Computed values

We ran MACE-MPA-0 (machine-learned potential) on V₂Ni₁₂Si₇ (#147) and found that its volume is 12 Å3/atom. We ran rev-vdW-DF2 on HfZr2S3Te3 (Cm) (at 1.5 GPa) and found that its volume is 25 Å3/atom. We ran DFT-PBEsol on IrMn (#123) (+1.5% isotropic strain within the (001) plane) and found that its volume is 13 Å3/atom. When unstrained IrMn (P4/mmm) is measured, the volume is 13.53 Å³/atom (diffraction). We ran rev-vdW-DF2 on WSSe (#156) and found that its volume is 19 Å3/atom. We ran MS1 on Pd6Te5S (R32) and found that its volume is 20 Å3/atom. When KCu2AsO4 (I222) is calculated with rMS-RPBEl (remark: doubtful: it relaxed to a cell whose proportions differ from the given one's by over 8%), the volume is 17 Å3/atom. We ran rVV10 on C₆Cl₈O₄ (#2) (at p = 3 GPa) and found that its volume is 16 Å3/atom. We ran DFT-r2SCAN on Li₂AuBi (#63) and found that its volume is 21 Å3/atom. In the lab, Li2AuBi (F-43m) shows a volume of 18.38 Å³/atom (diffraction).